PBEsol+SOC gives Au4Cr (I4/m) (remark: not the ground state) a D(E) averaged from about 0.2 eV below to about 0.2 eV above E<sub>F</sub> of 0.550 states/eV per atom, a largest atomic spin magnetic moment of 3.461 μB and a largest magnitude of the atomic orbital moment μ<sub>L</sub> of 0.036 μB. Measurements on Au4Cr (I4/m) find an ordered moment of 3.2 μB (Au4X structure, for Cr, literature magnetic measurement).
vdW-DF-cx gives rhombohedral CuSnPTe (R3m, no. 160) (in the unit cell of CuSnAsTe) a D(E) averaged from about 0.2 eV below to about 0.2 eV above E<sub>F</sub> of 0.285 states/eV per atom and a mean Fermi velocity ⟨v<sub>F</sub>⟩ of 4.029 10⁵ m/s.
HSE06 gives NbTi3C2N2 (I4/mmm) (on the lattice of HfTi3C2N2) a D(E) averaged from about 0.2 eV below to about 0.2 eV above E<sub>F</sub> of 0.277 states/eV per atom.
PBEsol predicts that hexagonal Sc<sub>3</sub>Os<sub>3</sub>Ge<sub>2</sub>Si (P-62m, no. 189) has a D(E) averaged from about 0.2 eV below to about 0.2 eV above E<sub>F</sub> of 0.232 states/eV per atom, a polycrystalline shear modulus in the Voigt-Reuss-Hill approximation of 114.2 GPa, a VRH-averaged elastic modulus E of 284.3 GPa, an elastic stiffness coefficient c<sub>11</sub> of 356.1 GPa, an elastic stiffness coefficient c<sub>12</sub> of 120.2 GPa and an elastic stiffness coefficient c<sub>13</sub> of 127.3 GPa.
v2-sregTM gives trigonal Sn<sub>3</sub>TiS<sub>2</sub>Se<sub>3</sub> (P3m1, no. 156) a D(E) averaged from about 0.2 eV below to about 0.2 eV above E<sub>F</sub> of 0.364 states/eV per atom.
PBEsol gives rhombohedral Cr<sub>2</sub>GaC (R3m, no. 160) a D(E) averaged from about 0.2 eV below to about 0.2 eV above E<sub>F</sub> of 0.715 states/eV per atom, a mean Fermi velocity ⟨v<sub>F</sub>⟩ of 2.854 10⁵ m/s, a polycrystalline shear modulus in the Voigt-Reuss-Hill approximation of 139.6 GPa, a VRH-averaged elastic modulus E of 342.2 GPa, an elastic stiffness coefficient c<sub>11</sub> of 387.6 GPa and an elastic stiffness coefficient c<sub>12</sub> of 97.75 GPa.
PBEsol gives monoclinic CoAgTe<sub>4</sub> (P2/m, no. 10) a D(E) averaged from about 0.2 eV below to about 0.2 eV above E<sub>F</sub> of 0.543 states/eV per atom, a polycrystalline shear modulus in the Voigt-Reuss-Hill approximation of 24.51 GPa, a VRH-averaged elastic modulus E of 62.52 GPa, a Poisson's ratio ν<sub>H</sub> in the Hill approximation of 0.275, a speed of sound (longitudinal, polycrystalline) of 3.179 km/s and a transverse sound velocity v<sub>t</sub> of the polycrystalline aggregate of 1.770 km/s.
TPSS gives tetragonal Nb<sub>3</sub>Au (P4/mmm, no. 123) a D(E) averaged from about 0.2 eV below to about 0.2 eV above E<sub>F</sub> of 0.949 states/eV per atom and a mean Fermi velocity ⟨v<sub>F</sub>⟩ of 3.650 10⁵ m/s.
MN15-L predicts that monoclinic VSnSSe<sub>3</sub> (Cm, no. 8) (in the unit cell of ZrSnSSe<sub>3</sub>) has a D(E) averaged from about 0.2 eV below to about 0.2 eV above E<sub>F</sub> of 0.344 states/eV per atom, a spin polarization around the Fermi energy of 99.99 % and a largest atomic spin magnetic moment of 1.963 μB.
r2SCAN predicts that tetragonal SrZn<sub>2</sub>AgGa (I4mm, no. 107) (in the unit cell of SrZn<sub>2</sub>InGa) has a D(E) averaged from about 0.2 eV below to about 0.2 eV above E<sub>F</sub> of 0.482 states/eV per atom, a directionally averaged bare plasma frequency of 5.500 eV, a ħω_p,ab of 5.543 eV, a Drude plasma energy ħω_p along the c axis of 5.412 eV, an orientationally averaged ρλ figure of merit of 12.60 10⁻¹⁶ Ω m² and a product of resistivity and electron mean free path in the ab plane of 11.49 10⁻¹⁶ Ω m².
r2SCAN+rVV10 gives Au3InAl2 (P4/mmm) a D(E) averaged from about 0.2 eV below to about 0.2 eV above E<sub>F</sub> of 0.350 states/eV per atom.
r2SCAN gives tetragonal Hf<sub>3</sub>Co<sub>2</sub>Cu (P4/mmm, no. 123) a D(E) averaged from about 0.2 eV below to about 0.2 eV above E<sub>F</sub> of 0.819 states/eV per atom.